Simulation summary

alpha-KMo2O13P3 | r2SCAN+U | bandgap pressure coefficient αP 31.6 meV/GPa | calculated band gap volume deformation potential -1.01 eV | calculated dE_g^dir/d ln V -1.02 eV | relative change in magnetic moment per unit volumetric strain, (dM/M)/(dV/V) 0.09 | bulk modulus B 31.8 GPa
CuCaGe2O6 (space group P21/c) | r2SCAN | bandgap pressure coefficient αP 15.9 meV/GPa | calculated band gap volume deformation potential -1.70 eV | calculated dE_g^dir/d ln V -1.68 eV | relative change in magnetic moment per unit volumetric strain, (dM/M)/(dV/V) -0.09 | bulk modulus B 107 GPa
ordered BeSe0.5S0.5 (space group P-4m2) | r2SCAN | bandgap pressure coefficient αP -27.8 meV/GPa | calculated band gap volume deformation potential 2.45 eV | calculated dE_g^dir/d ln V 2.11 eV | bulk modulus B 88.0 GPa
B6P (space group R-3m) | r2SCAN | bandgap pressure coefficient αP 7.2 meV/GPa | calculated band gap volume deformation potential -1.48 eV | calculated dE_g^dir/d ln V -0.26 eV | bulk modulus B 207 GPa; vs measured: bulk modulus = 192 GPa (rhombohedral, alpha-boron related, powder, 300 K, synchrotron X-ray diffraction in diamond anvil cell)
SrMn2(PO4)2 (space group P-1) | r2SCAN+U | bandgap pressure coefficient αP 9.4 meV/GPa | calculated band gap volume deformation potential -0.78 eV | calculated dE_g^dir/d ln V -1.05 eV | relative change in magnetic moment per unit volumetric strain, (dM/M)/(dV/V) 0.06 | bulk modulus B 83.5 GPa
InGeSbO6 (space group P42nm) | r2SCAN | bandgap pressure coefficient αP 51.7 meV/GPa | calculated band gap volume deformation potential -10.8 eV | calculated dE_g^dir/d ln V -10.8 eV | bulk modulus B 209 GPa
ScBiS3 (space group R3c) | r2SCAN | bandgap pressure coefficient αP -3.4 meV/GPa | calculated band gap volume deformation potential 0.21 eV | calculated dE_g^dir/d ln V 0.22 eV | bulk modulus B 62.4 GPa
CaGe4O9 (space group C2) | r2SCAN | bandgap pressure coefficient αP 64.3 meV/GPa | calculated band gap volume deformation potential -7.94 eV | calculated dE_g^dir/d ln V -7.83 eV | bulk modulus B 124 GPa